Simulation summary

Measurements on Nb2AlC (P63/mmc) find a Poisson's ratio of 0.21 (polycrystal, ultrasonic speeds of sound), a longitudinal speed of sound of 7165 m/s (211 MAX phase), a transverse speed of sound of 4306 m/s (211 MAX phase) and a Debye temperature of 577 K (polycrystal, from elastic constants, ultrasonic speeds of sound). Within r2SCAN meta-GGA, Nb2AlC MAX phase (space group P63/mmc) is found to have an elastic stiffness constant C33 of 309.6 GPa, an elastic stiffness constant C44 of 146.0 GPa, a polycrystalline Poisson's ratio ν (Hill average) of 0.233, an isotropic aggregate VP of 7.286 km s⁻¹, a transverse sound velocity vt of the polycrystalline aggregate of 4.299 km s⁻¹ and a θD from elastic constants of 580.8 K.
the zirconium titanium palladium silicide ZrTiPd2Si2 (space group #160) was studied in DFT (PBEsol), where its elastic stiffness constant C33 equals 260.8 GPa, its elastic stiffness constant C44 equals 53.45 GPa, its polycrystalline Poisson's ratio ν (Hill average) equals 0.326, its isotropic aggregate VP equals 6.037 km s⁻¹, its transverse sound velocity vt of the polycrystalline aggregate equals 3.069 km s⁻¹ and its θD from elastic constants equals 395.5 K.